Benchmark for TiS3 (P21/m)

Band gap. Calculations give 0.00 eV with DFT (LDA), 0.49 eV with DFT (r2SCAN), 1.09 eV with DD-r²SCANH, on the r²SCAN+rVV10 structure, 5.66 eV with ωB97X, 0.48 eV with SCAN, 0.24 eV with DFT (PBE), 0.68 eV with LAK, on the r²SCAN+rVV10 structure, 3.52 eV with r²SCAN50, 0.15 eV with DFT (PBEsol), 1.73 eV with PBE0, 1.12 eV with G₀W₀@r²SCAN, on the r²SCAN+rVV10 structure, 0.51 eV with rSCAN, 1.05 eV with HSE06+D3 and 1.08 eV with HSE06 with spin-orbit coupling, on the r²SCAN+rVV10 structure. Experiment gives 1.0 eV (optical gap, rounded literature value), 1.07 eV (optical absorption), 1.3 eV and 0.9 eV (77 K, photocurrent spectroscopy).

Highest zone-center phonon (calculated without LO-TO splitting). Calculations give 559 cm⁻¹ with MS2, 533 cm⁻¹ with vdW-DF-cx, 591 cm⁻¹ with hybrid DFT (HSE06), 537 cm⁻¹ with DFT (PBEsol), 558 cm⁻¹ with BEEF-vdW, 513 cm⁻¹ with vdW-DF2, 589 cm⁻¹ with HSE06+D3, 531 cm⁻¹ with PET-OMAD, harmonic, on a structure that the potential relaxed and DFT didn't, 545 cm⁻¹ with PET-OMat, harmonic, on a structure that the potential relaxed and DFT didn't, 573 cm⁻¹ with DFT (r2SCAN), 532 cm⁻¹ with DFT (LDA), 592 cm⁻¹ with LAK, 595 cm⁻¹ with PBE0 and 546 cm⁻¹ with DFT (PBE). In the lab it is 559 cm⁻¹ (Ag diatomic S-S stretch, Raman), 562 cm⁻¹ (298 K, Ag mode, Raman) and 556 cm⁻¹ (monoclinic, 300 K, Raman spectroscopy).

Density. Calculations give 3.248 g/cm³ with r²SCAN+D3(BJ), 2.99 g/cm³ with hybrid DFT (HSE06), 3.366 g/cm³ with PBE+D3(BJ), 3.1 g/cm³ with DFT (r2SCAN), 2.87 g/cm³ with DFT (PBE), 3.32 g/cm³ with vdW-DF-cx, 3.25 g/cm³ with r²SCAN+D3, 3.22 g/cm³ with r²SCAN+rVV10, 3.25 g/cm³ with rev-vdW-DF2, 3.25 g/cm³ with optB86b-vdW, 3.241 g/cm³ with HSE06+D3 and 3.2 g/cm³ with r²SCAN+D4. Measurements give 3.25 g/cm³ (x-ray) and 3.22 g/cm³ (pycnometry).